Calculated properties

Task: estimate the SevenNet-0 (machine-learned potential) result for V6CN2 (P-31m).
Answer: lowest zone-center optical phonon frequency (negative if imaginary) 133.1 1/cm

Task: estimate the r²SCAN+rVV10 result for 1T-palladium diselenide (P-3m1) (at a pressure of 2 GPa).
Answer: theoretical E_gap 0.0 eV
Experimentally, PdSe2 (layered pentagonal, Pbca) at ambient pressure has a band gap of 0.5 eV (optical transmission and reflection).

Task: estimate the HSE06 result for Pb3SnHg4S4 (P3m1) (remark: doubtful: it relaxed to a cell whose proportions differ from the given one's by over 8%).
Answer: theoretical E_gap 1.0 eV

Task: estimate the HSE06+BSE result for silver tetracyanoborate (P-43m) ([111] axis strained uniaxially by +2.25%).
Answer: electron–hole binding energy of the lowest direct excitonic state 1.871 eV, energy of the first bright exciton 4.284 eV and 589 nm refractive index with excitonic contributions included 1.677

Q: What does r²SCAN+rVV10 give for ZrAg2Cl6 (R-3) ((0001)-plane biaxial strain: +2%, cell clamped out of plane)?
A: The strain-induced change in total energy is 2.937 meV/atom and the ⟨σ∥⟩ (tension positive) is 0.898 GPa.

Q: What does PBEsol+SOC give for MnCu4Se4 (I-42m) (at a pressure of 16 GPa)?
A: The average DOS within approximately ±0.2 eV of the Fermi level is 0.314 states/eV per atom, the largest single-site spin moment (m_max) is 3.087 μB and the maximum on-site orbital magnetic moment (absolute value) is 0.020 μB.

Q: What does SevenNet-l3i5+D3(BJ) (machine-learned potential) give for HfZnMgO4 (Cm)?
A: The cell volume per atom is 13 Å³ per atom.

Q: What does r2SCAN give for ordered In0.5Ga0.5AlO3 (R-3) ([0001] axis strained uniaxially by -1%)?
A: The lowest zone-center optical phonon frequency (negative if imaginary) is 125.8 1/cm, the κl,avg (300 K) is 9.340 W/m-K, the basal-plane (⊥ c) lattice thermal conductivity at T = 300 K is 10.24 W/m-K, the lattice thermal conductivity κL along c at 300 K is 7.543 W/m-K and the orientation-averaged phonon thermal conductivity at 300 K for isotopically pure material is 9.357 W/m-K.

Task: estimate the vdW-DF3-opt2 result for CrF6 (R-3).
Answer: lowest zone-center optical phonon frequency (negative if imaginary) 87.24 1/cm

Q: What does TM give for Sn2Ag2Ba (I4/mmm) (-0.75% (100) biaxial strain)?
A: The cell volume per atom is 26 Å³ per atom.
When unstrained Sn2Ag2Ba (I4/mmm) is measured, the volume is 26.26 Å³/atom (diffraction).

Task: estimate the r2SCAN result for Cu3Au-type SnNi3.
Answer: average DOS within approximately ±0.2 eV of the Fermi level 0.668 states/eV per atom, average Fermi velocity 1.505 10⁵ m/s and direction-averaged ρλ 27.85 10⁻¹⁶ Ω m²

Task: estimate the PET-OMat-S (machine-learned potential) result for La4O (Pm-3m) (-1.6% (110) biaxial strain).
Answer: lowest zone-center optical phonon frequency (negative if imaginary) 70.96 1/cm

Task: estimate the PBEsol result for ordered In0.2Ga0.8Sb (R3m) (+1.2% (0001) biaxial strain).
Answer: strain-induced change in total energy 2.646 meV/atom and ⟨σ∥⟩ (tension positive) 1.137 GPa

Q: What does LDA give for K2PF5 (I4mm) (remark: doubtful)?
A: The hole effective mass mh* harmonically averaged over directions is 4.085 m₀.

Q: What does r2SCAN give for Al4InNAs4 (Imm2)?
A: The hole effective mass mh* harmonically averaged over directions is 0.366 m₀, the maximum phonon frequency at Γ (simulation cell) is 713.8 1/cm and the mixing enthalpy with respect to Imm2 In5NAs4 and Imm2 Al5NAs4 is -23.68 meV/atom.

Q: What does r²SCAN+D3(BJ)+SOC give for SnAgZr4C2 (P-6m2)?
A: The cell volume per atom is 17 Å³ per atom.

Q: What does PBEsol give for Y2Sc2InN5 (Immm)?
A: The cell volume per atom is 13 Å³ per atom.

Task: estimate the r²SCAN+D3(BJ) result for AsCl2Br (P1) (at a pressure of 2 GPa).
Answer: lowest zone-center optical phonon frequency (negative if imaginary) 63.37 1/cm

Task: estimate the PET-OMat-S (machine-learned potential) result for Ag2CdGeSe3Te (Cm).
Answer: Voigt–Reuss–Hill shear modulus 13.73 GPa, modulus of elasticity (Hill average) 37.19 GPa, Poisson's ratio (Hill) 0.354, polycrystalline P-wave velocity 3.318 km s⁻¹, isotropic aggregate VS 1.575 km s⁻¹ and Debye temperature derived from elastic moduli 172.3 K

Task: estimate the r²SCAN+D3(BJ) result for MnPbBr2I2 (C2/m) (lattice parameters set to PbCdBr2I2 values).
Answer: average nearest-neighbor distance ⟨dNN⟩ 2.843 Å and average distance from the Mn site to its 6 nearest neighbors 2.868 Å

Task: estimate the r2SCAN result for Al3CoRh2Ti3 (P-62m).
Answer: lowest zone-center optical phonon frequency (negative if imaginary) 120.0 1/cm

Task: estimate the WC result for Ga2MgGeO6 (R3).
Answer: cell volume per atom 10 Å³ per atom

Task: estimate the PBEsol result for Be4S3O (Amm2).
Answer: hole effective mass mh* harmonically averaged over directions 0.540 m₀ and maximum phonon frequency at Γ (simulation cell) 713.0 1/cm

Task: estimate the PBEsol result for TiWCu (I4mm) (on the lattice of TiWAl).
Answer: average DOS within approximately ±0.2 eV of the Fermi level 1.071 states/eV per atom, average Fermi velocity 2.657 10⁵ m/s, Drude ħω_p (rms average over x, y and z) 4.051 eV, ωp (basal plane) 4.199 eV, c-axis Drude plasma frequency 3.737 eV and direction-averaged ρλ 10.01 10⁻¹⁶ Ω m²